When C4H6NiS6 (P21/c) is calculated with r²SCAN+rVV10, the E_form is -0.1 eV per atom.
We ran r²SCAN on RbPO3 (P21/c) and found that its E_form is -2.4 eV per atom. In experiments on it, the formation enthalpy is -1237 kJ/mol (298.15 K, National Bureau of Standards evaluation of decomposition pressures).
When dicobalt nitride (Pbcn) is calculated with r²SCAN, the E_form is 0.2 eV per atom.
When VPd9Sn2 (P4/mmm) is calculated with r²SCAN, the E_form is -0.4 eV per atom.
We ran r²SCAN on Cu1 Pt4 W1 (C2/m) and found that its E_form is -0.2 eV per atom.
When Ag1 La3 Pt8 (R3m) is calculated with r²SCAN, the E_form is -1.0 eV per atom.
When K3Sr2NpSe6 (C2/m) is calculated with r²SCAN+rVV10, the E_form is -1.8 eV per atom.
When ordered PdGa0.75Al0.25 (R3) is calculated with r²SCAN, the E_form is -0.7 eV per atom.
We ran r²SCAN on Al1 In2 Pd4 Sr1 (R-3m) and found that its E_form is -0.7 eV per atom.
When Co1 Eu1 O7 P2 (P-1) is calculated with r²SCAN+U, the E_form is -2.6 eV per atom.
We ran r²SCAN on In1 Ru2 Sn1 (P4/mmm) and found that its E_form is -0.1 eV per atom.
We ran r²SCAN+rVV10 on C17H12ClNO2 (P-1) and found that its E_form is -0.1 eV per atom.
We ran r²SCAN on Mo3 Rb1 Se3 (P63/m) and found that its E_form is -0.9 eV per atom.
When AgBiSBr2 (Cmcm) is calculated with r²SCAN+rVV10, the E_form is -0.6 eV per atom.
When Ga12 La4 Mn1 (Im-3m) is calculated with r²SCAN, the E_form is -0.6 eV per atom.
When Hf4 Zn1 (I4/mmm) is calculated with r²SCAN, the E_form is -0.1 eV per atom.
We ran r²SCAN on Hf1 Ni1 Zn2 (Cmcm) and found that its E_form is -0.3 eV per atom.
When Ag2 Er1 Te4 Tm1 (Cmm2) is calculated with r²SCAN+rVV10, the E_form is -1.1 eV per atom.
When As1 Mn2 Ni9 (P4/mmm) is calculated with r²SCAN, the E_form is -0.2 eV per atom.
We ran r²SCAN on Hf1 Ni5 P2 (Immm) and found that its E_form is -0.6 eV per atom.
We ran r²SCAN on Cu1 Ni4 Zr1 (F-43m) and found that its E_form is -0.3 eV per atom.
We ran r²SCAN+U on Al3 Co1 O6 (R3) and found that its E_form is -2.8 eV per atom.
When La4 Sn8 Ti1 (Pmm2) is calculated with r²SCAN, the E_form is -0.6 eV per atom.
When Bi1 Cu4 Sb3 Sr2 (P-4m2) is calculated with r²SCAN, the E_form is -0.5 eV per atom.